Q: What does DFT-PBE give for MoTi2ZrSi8 (C222, no. 21) (ε_[001] = -2.4%, uniaxial)?
A: The average DOS within approximately ±0.4 eV of the Fermi level is 0.356 states/eV per atom, the E_strained − E_unstrained is 8.969 meV atom⁻¹ and the uniaxial tensile stress (negative in compression) is -7.974 GPa.

Task: estimate the DFT-PBEsol result for ScAl3O6 (R3).
Answer: electron effective mass m* 2.42 m0

Task: estimate the HSEsol result for tetragonal TiPbO3 (P4mm, no. 99) (ε_[110] = -0.8%, uniaxial).
Answer: calculated minimum direct energy gap 3.696 eV

Experiment gives unstrained BN (hexagonal, AA' stacking, P63/mmc) a highest zone-centre phonon of 1367 cm⁻¹ (infrared spectroscopy).
Q: What does GFN1-xTB (tight binding) give for h-BN (P6_3/mmc, no. 194) (biaxially strained by +1.5% in the (0001) plane, cell otherwise fixed) (remark: without LO-TO splitting)?
A: The highest phonon wavenumber at q = 0 (without LO–TO splitting) is 1168 cm-1.

Experiment gives HfS2 (P-3m1) a band gap of 2.01 eV (CdI2-type layered hexagonal, single crystal, 300 K, optical absorption).
Task: estimate the GW (G₀W₀@LDA) result for CdI2-type HfS2 (remark: doubtful: differences from other cells or methods may come from unequal k-meshes, smearings or other settings).
Answer: calculated bandgap 1.83 eV

Task: estimate the DFT-PBE result for Ga3InN4 (Amm2, no. 38) ((010) biaxial strain, ε = -0.5%).
Answer: mean atomic volume 12.7 A^3/atom

Task: estimate the r²SCANh result for CsY2CuS4 (Cmcm).
Answer: calculated minimum direct energy gap 1.894 eV

As measured, Si (Fd-3m) has a shear modulus of 68.9 GPa, a Young's modulus of 163 GPa, a C11 of 165.6 GPa (298 K), a C12 of 65.2 GPa (single crystal, 300 K) and a C44 of 79.51 GPa (298 K).
Q: What does DFT-PBE give for diamond cubic Si?
A: The VRH shear modulus G is 62.69 GPa, the VRH Young's modulus is 152.3 GPa, the C11 is 153.2 GPa, the C12 is 56.79 GPa and the C44 is 74.75 GPa.

When RuSi0.5Ge0.5 (alloy, P213) is measured, the band gap is 0.2 eV (electrical transport).
Task: estimate the MS2 result for Ru2GeSi (P21/m).
Answer: calculated bandgap 0.00 eV

When PbS (phase not stated) is measured, the band gap is 0.41 eV (bulk crystal).
Q: What does r²SCAN+rVV10 give for PbS (Cmcm)?
A: The calculated bandgap is 1.33 eV.

Experimentally, unstrained TaN (ε, hexagonal B35) has a band gap of 0 eV (a metal, no gap).
Task: estimate the DFT-PBE result for theta-TaN (P-6m2) (+1% biaxial strain in the (0001) plane).
Answer: calculated bandgap 0.00 eV

Q: What does DFT (LDA) give for Ga3AlAsP2Sb (Amm2)?
A: The electron effective mass m* is 0.15 m0.